Simulation summary

## elpasolite-type K2LiFeF6 [Fm-3m]
r²SCAN+U results
average volume per atom: 12.7 Å³ per atom

## Mn4CrO5(OH)5 [Cm]
r²SCAN+rVV10 results
average volume per atom: 9.0 Å³ per atom

## Ba3PbS [Pm-3m]
r2SCAN results
average volume per atom: 43.7 Å³ per atom

## r-BS
r2SCAN results
average volume per atom: 14.5 Å³ per atom

## Rb2Si2O5 [C2/c]
r²SCAN+rVV10 results
average volume per atom: 17.0 Å³ per atom

## Cu2GeS4 [P-3m1]
PBEsol results
average volume per atom: 17.6 Å³ per atom

## Sr2CuO2Cl2 [I4/mmm]
rev-vdW-DF2 results
average volume per atom: 17.5 Å³ per atom
experiment: volume = 17.63 Å³/atom (diffraction)

## Tl3CuSn2Se3S3 [P63]
r2SCAN results
average volume per atom: 25.1 Å³ per atom